Simulation summary

According to r²SCAN+rVV10, polar o-Hf0.5Zr0.5O2 with 12.5% of the cations replaced by Gd and 3.12% of the O sites left vacant as compensation ((001) film at 0% biaxial strain, one quasi-random Hf14Zr14Gd4O62 cell) (remark: not checked against measurements) has a lattice constant a of 5.267 Å, a unit-cell edge b of 5.087 Å and a lattice constant c of 5.138 Å.
At the GGA-PBEsol level, perovskite SrTiO3 with 1 Ga and 1 Nb both substituting for Ti per 4 formula units (lowest arrangement found, stress-free, space group P4, pseudocubic axes a ≤ b ≤ c) (remark: not checked against measurements) shows an a of 3.892 Å, a cell parameter along the b axis of 3.892 Å, a lattice parameter c of 3.950 Å, a volume per formula unit of 59.82 Å3 and an average bond angle at the anions bridging octahedra of 171.3 °.
At the GGA-PBEsol level, (Mg, Nb)-codoped w-GaN with Mg on 25% and Nb on 12.5% of cation sites (stress-free, one quasi-random Ga30Mg12Nb6N48 cell) (remark: not checked against measurements) shows a lattice constant a of 3.265 Å and a lattice constant c of 5.224 Å.
At the r²SCAN+rVV10 level, rocksalt-structured GaN with 4.17% of its cation sites taken by Li and 8.33% by Zr (stress-free, one quasi-random Ga42Zr4Li2N48 cell) (remark: not checked against measurements) shows a lattice constant a of 4.259 Å.
According to r²SCAN, layered hexagonal (held flat) GaN with Mg on 25% of the cation sites and Ti on 25% of the cation sites (stress-free, one quasi-random Ga24Mg12Ti12N48 cell) (remark: not checked against measurements) has a lattice constant a of 3.426 Å and a lattice constant c of 4.439 Å.
According to r²SCAN, the platinum thallium arsenide Pt5TlAs (No. 123) has an a of 4.034 Å and a lattice parameter c of 7.202 Å.
According to r²SCAN+rVV10, polar o-Hf0.5Zr0.5O2 with 3.12% of the cations replaced by Sr and 1.56% of the O sites left vacant as compensation (stress-free, one quasi-random Zr16Hf15SrO63 cell) (remark: not checked against measurements) has a lattice constant a of 5.262 Å, a unit-cell edge b of 5.046 Å and a lattice constant c of 5.087 Å.
According to GGA-PBEsol, rock salt GaN with Zn on 12.5% of the cation sites and Si on 12.5% of the cation sites (stress-free, one quasi-random Ga36Zn6Si6N48 cell) (remark: not checked against measurements) has a lattice constant a of 4.202 Å.
According to GGA-PBEsol, anatase TiO2 (stress-free, space group I41/amd, the ideal anatase cell's axes a ≤ b) has an a of 3.770 Å, a cell parameter along the b axis of 3.770 Å, a lattice parameter c of 9.553 Å and a volume per formula unit of 33.94 Å3.
At the RPBE level, half-Heusler MgPdSb (F-43m) shows an a of 6.409 Å. Experiment gives MgPdSb (F-43m) a = 6.283 Å (filled zincblende type).
At the DFT-LDA level, wurtzite Al0.67Sc0.33N alloyed with La at 2.08% of the cation sites (stress-free, one quasi-random Al31Sc16LaN48 cell) (remark: not checked against measurements) shows a lattice constant a of 3.262 Å and a lattice constant c of 4.939 Å.
According to r²SCAN, Chevrel phase InMo6Se8 (R-3) has a unit-cell parameter a referred to hexagonal axes of 9.663 Å and a c_hex of 12.066 Å.
According to r²SCAN+rVV10, zb-Al0.75Sc0.25N:Hf with Hf on 12.5% of cation sites and compensating cation vacancies on 4.17% (stress-free, one quasi-random Al28Sc12Hf6N48 cell) (remark: not checked against measurements) has a lattice constant a of 4.577 Å.
According to r²SCAN, the niobium antimonide Nb5Sb4 (No. 87) has an a of 10.382 Å and a lattice parameter c of 3.586 Å. Experiment gives Nb5Sb4 (I4/m) a = 10.314, c = 3.557 Å (diffraction).
At the r²SCAN level, the Ca-Mg-Pt compound Ca2MgPt2 (No. 71) (axes a < b < c) shows an a of 4.293 Å, a unit-cell edge length b of 5.839 Å and a lattice parameter c of 8.765 Å.
According to r²SCAN, wurtzite GaN alloyed with Y at 16.7% of the cation sites ((0001) film at +2% biaxial strain, one quasi-random Ga40Y8N48 cell) (remark: not checked against measurements) has a lattice constant a of 3.358 Å and a lattice constant c of 5.176 Å.
According to r²SCAN+rVV10, rutile TiO2 with 2 Dy for Ti and 1 O vacancy in 12 formula units (lowest arrangement found, stress-free, space group P1, the ideal rutile cell's axes a ≤ b) (remark: not checked against measurements; the rutile cell is partly reconstructed; the rutile cell can't hold a distortion that may lower it) has an a of 4.670 Å, a cell parameter along the b axis of 4.681 Å, a lattice parameter c of 3.086 Å, a volume per formula unit of 33.64 Å3 and a largest absolute difference between a cell angle and 90° of 4.3 °.
According to r²SCAN, polar orthorhombic (Pca21) ZrO2 with Y on 6.25% of the cation sites, Si on 3.12% of the cation sites and compensating vacancies on 1.56% of the O sites (stress-free, one quasi-random Zr29Y2SiO63 cell) (remark: not checked against measurements) has a lattice constant a of 5.287 Å, a unit-cell edge b of 5.089 Å and a lattice constant c of 5.116 Å.
According to DFT-LDA, wurtzite AlN with Zn on 4.17% of the cation sites and O on 4.17% of the anion sites (stress-free, one quasi-random Al46Zn2N46O2 cell) (remark: not checked against measurements) has a lattice constant a of 3.092 Å and a lattice constant c of 4.954 Å.
At the r²SCAN level, a random zinc-blende Ga0.25In0.75As alloy shows a lattice constant a of 5.997 Å, a mean d(As-Ga) of 2.485 Å and a mean d(As-In) of 2.637 Å.
At the r²SCAN level, wurtzite AlN alloyed with Y at 16.7% of the cation sites ((0001) film at +1% biaxial strain, one quasi-random Al40Y8N48 cell) (remark: not checked against measurements) shows a lattice constant a of 3.260 Å and a lattice constant c of 5.043 Å.
According to GGA-PBEsol, wurtzite-structure AlN alloyed with In at 16.7% cation-site occupancy, In atoms filling entire columns along c (stress-free, Al40In8N48 cell) (remark: not checked against measurements) has a lattice constant a of 3.180 Å and a lattice constant c of 5.103 Å.
At the GGA-PBEsol level, the Sr-Hg compound SrHg (No. 221) shows an a of 3.920 Å. In experiments on it, a = 3.93 Å (CsCl type).
According to GGA-PBEsol, cation-deficient wurtzite Al0.67Sc0.33N with 4.17% of cation sites vacant to compensate Ge on 12.5% of cation sites (stress-free, one quasi-random Al24Sc16Ge6N48 cell) (remark: not checked against measurements) has a lattice constant a of 3.277 Å and a lattice constant c of 5.006 Å.